First-principles data

| Crystal | Symmetry | Method | Mean atomic volume [Å³/atom] | expt. |
|---|---|---|---|---|
| half-Heusler ScRhTe | - | r²SCAN+rVV10 | 20 | - |
| orthorhombic La3Ni2Si2 | Immm | r²SCAN | 23 | - |
| orthorhombic disodium metasilicate (Na2SiO3) | Cmc2_1 | r²SCAN | 13 | volume = 12.58 Å³/atom (diffraction) |
| Bi3SbTeSe3S4 | Cm | vdW-DF-cx | 26 | - |
| hexagonal Sc3TaC2NBr | P6_3mc | r²SCAN | 14 | - |
| monoclinic MgTi2O2(AsO4)2 | P2_1/c | r²SCAN+rVV10 | 12 | - |
| cubic OsTeSe | P2_13 | r²SCAN+rVV10 | 20 | - |
| trigonal KBa4C12H8 | P-3m1 | r²SCAN+rVV10 | 15 | - |
| PuMo6S8 | R-3 | r²SCAN | 18 | - |
| rhombohedral KZr2Ir2Pt2AlAs2 | R3m | r²SCAN | 21 | - |
| Zn4Be12PoSe15 | R3m | r²SCANh | 19 | - |
| rhombohedral LaPdAsO | R-3m | r²SCAN | 19 | - |